{"compound": "Mn3Se4", "space_group": "#227", "system": "at the lattice parameters of Ni3Se4", "method": "LDA", "magnetic moment per atom [μB/atom]": 1.22}
{"compound": "VMnFeGa", "space_group": "F-43m", "measured": "VMnFeGa (alloy, disordered L2_1-type Heusler, Fe/Mn mixed 50:50, Fm-3m): saturation moment per atom = 0.23 μB (5 K, isothermal magnetization)", "method": "PBEsol", "magnetic moment per atom [μB/atom]": 0.23}
{"compound": "GaMn2Ta", "space_group": "#123", "method": "PBEsol+SOC", "magnetic moment per atom [μB/atom]": 0.53}
{"compound": "Co2Ir", "space_group": "#164", "system": "biaxially strained by +1.6% in the (0001) plane", "method": "r2SCAN+rVV10", "magnetic moment per atom [μB/atom]": 0.00}